First-principles data

cubic antiperovskite Ca₃NSb, +0.8% axial strain in the [001] direction by DFT (LDA) -> computed VBM–CBM gap 0.21 eV
ordered Ga₀.₅Al₀.₅Sb in I4̄2d, tetragonal by PET-OMAD-S (machine-learned potential) (remark: without LO-TO splitting) -> highest Γ-point phonon frequency 315 cm^-1
rock-salt MgS in Fm-3m by DFT (PBE) -> average volume per atom 17.8 Å3/atom [experiment: volume 17.61 Å³/atom (diffraction)]
fluorite-type LuH2 in Fm-3m, +2.25% biaxial strain in the (001) plane by DFT (PBEsol) -> frequency of the lowest Γ-point optical mode (negative values denote imaginary frequencies) 961.7 cm^-1, basal-plane resistivity due to electron-phonon scattering at 300 K 12.23 μΩ·cm, c-axis electron-phonon resistivity at 300 K 12.95 μΩ·cm, e-ph coupling constant 0.278, electron MFP at 300 K 11.30 nm [experiment: unstrained LuH2 (cubic fluorite, Fm-3m): resistivity 9.3 μΩ cm (295 K, four-probe resistivity)]